Simulation summary

[SevenNet-l3i5 (machine-learned potential)] GaTaC2 (P63mc): c44 = 60.58 GPa
[MACE-MPA-0 (machine-learned potential)] Al2GaLuO6 (R3): c44 = 87.53 GPa, isotropic Poisson ratio (VRH) = 0.294, longitudinal wave speed cL in a polycrystal = 6.944 km/s, speed of sound (shear waves, polycrystal) = 3.751 km/s, Debye temperature (elastic) = 575.8 K
[WC] bcc tantalum: c44 = 78.67 GPa, isotropic Poisson ratio (VRH) = 0.349, longitudinal wave speed cL in a polycrystal = 4.219 km/s, speed of sound (shear waves, polycrystal) = 2.033 km/s, Debye temperature (elastic) = 260.7 K [experimental value: C44 82.49 GPa (bcc, single crystal, 300 K, adiabatic), Poisson's ratio 0.35 (body-centered cubic), longitudinal speed of sound 4.1 km/s (bcc), transverse speed of sound 2.039 km/s (300 K, Hill average of single-crystal elastic constants), Debye temperature 240 K (calorimetric, limit at 0 K)]
[DFT-PBE] niobium nitride (Fm-3m), external pressure of 9 GPa: c44 = 87.12 GPa, isotropic Poisson ratio (VRH) = 0.315, longitudinal wave speed cL in a polycrystal = 8.022 km/s, speed of sound (shear waves, polycrystal) = 4.167 km/s, Debye temperature (elastic) = 634.2 K [experimental value: NbN (Fm-3m) at ambient pressure: C44 117 GPa (295 K, neutron scattering), Poisson's ratio 0.26 (sound velocity), Debye temperature 363 K (calorimetric, heat capacity); NbN (hexagonal epsilon-NbN, P63/mmc) at ambient pressure: longitudinal speed of sound 8.77 km/s (ceramic, 300 K, ultrasonic interferometry), transverse speed of sound 4.91 km/s (ceramic, 300 K, ultrasonic interferometry)]